{"compound": "Au4Fr4Se3S", "space_group": "Imm2", "system": "under an applied pressure of 1.5 GPa", "method": "DD-RSH-CAM+SOC", "calculated band gap [eV]": 3.12}
{"compound": "NaFeTiS4", "space_group": "Cm", "system": "at 2.5 GPa", "method": "HSE", "largest spin moment on one atom [μB]": 1.231}
{"compound": "CdZnSe2", "space_group": "Pmc2_1", "method": "r2SCAN0", "calculated smallest direct gap [eV]": 2.803, "experiment": "CdZnSe2 (alloy, F-43m): band gap 2.1 eV (experimental value quoted from Adachi's 2009 compilation)"}
{"compound": "LiNaK2TeSe", "space_group": "I2_12_12_1", "method": "r2SCAN+D4", "remark": "doubtful: it includes the strain energy of another functional's geometry", "energy of formation [eV/atom]": -1.26}
{"compound": "B2BrI5", "space_group": "Pm", "system": "under an applied pressure of 8 GPa", "method": "optB88-vdW", "volume [Å³/atom]": 26.4}
{"compound": "SnMg2GeAs2P2", "space_group": "C2", "method": "PET-MAD-S 1.6 (machine-learned potential)", "transverse speed of sound in a polycrystal [km/s]": 2.690, "elastic Debye temperature [K]": 306.1}
{"compound": "WYMgBaO6", "space_group": "Cm", "method": "GGA-PBEsol", "lowest optical phonon at the zone centre (negative if imaginary) [cm⁻¹]": 113.1}
{"compound": "AlGaMgS2Te2", "space_group": "P1", "method": "GGA-PBEsol", "transverse speed of sound in a polycrystal [km/s]": 2.084, "elastic Debye temperature [K]": 231.4}
{"compound": "Hf3Si2", "space_group": "P4/mbm", "system": "(001) biaxial strain, ε = +0.5%", "method": "GGA-PBEsol", "lowest optical phonon at the zone centre (negative if imaginary) [cm⁻¹]": 97.47}
{"compound": "Al5P2As3", "space_group": "I-4m2", "method": "r²SCAN", "volume [Å³/atom]": 21.9}
{"compound": "B2NP", "space_group": "I-42d", "system": "-3.6% biaxial strain in the (001) plane, other dimensions held", "method": "B3PW91", "calculated smallest direct gap [eV]": 4.093}
{"compound": "GaV2C", "space_group": "R-3m", "method": "r2SCAN+rVV10", "energy of formation [eV/atom]": -0.55}